{"compound": "rhombohedral CrGeTe3", "space_group": "#148", "method": "N12-SX", "net spin moment [μ_B/atom]": 0.6, "measured": "saturation moment per atom = 0.6 μB (layered van der Waals honeycomb, single crystal, 2 K, isothermal magnetization)"}
{"compound": "MnNi2Al", "space_group": "Fm-3m", "method": "vdW-DF-C09", "net spin moment [μ_B/atom]": 1.0}
{"compound": "orthorhombic Ag4PdRh", "space_group": "#47", "method": "BLYP", "net spin moment [μ_B/atom]": 0.1}
{"compound": "orthorhombic MgO3V", "space_group": "#63", "method": "r2SCAN+SOC", "net spin moment [μ_B/atom]": 0.2}
{"compound": "HfZrMn4", "space_group": "F-43m", "system": "-0.5% uniaxial strain along [110]", "method": "DFT-HSE06", "net spin moment [μ_B/atom]": 1.8}
{"compound": "orthorhombic Fe4Mo", "space_group": "#69", "method": "LDA (VWN)", "net spin moment [μ_B/atom]": 1.7}
{"compound": "monoclinic Ca3CoO6", "space_group": "#12", "method": "r2SCAN+rVV10", "net spin moment [μ_B/atom]": 0.3}
{"compound": "monoclinic OSe2VY", "space_group": "#12", "method": "AM05", "net spin moment [μ_B/atom]": 0.4}
{"compound": "trigonal Hf2Se4Te2V", "space_group": "#156", "method": "DFT-PBEsol", "net spin moment [μ_B/atom]": 0.1}
{"compound": "orthorhombic As2BaMnOTi", "space_group": "#47", "method": "DFT-HSE06", "net spin moment [μ_B/atom]": 0.8}
{"compound": "hexagonal Al2Er", "space_group": "#191", "method": "PBEsol+SOC", "net spin moment [μ_B/atom]": 0.8, "measured": "Al2Er (Fd-3m): net moment = 2.57 μB/atom (in a field of 7 T along [111], at 2 K, by dc magnetometry, on a single crystal)"}
{"compound": "orthorhombic CrGa", "space_group": "#63", "method": "r2SCAN+SOC", "net spin moment [μ_B/atom]": 0.6}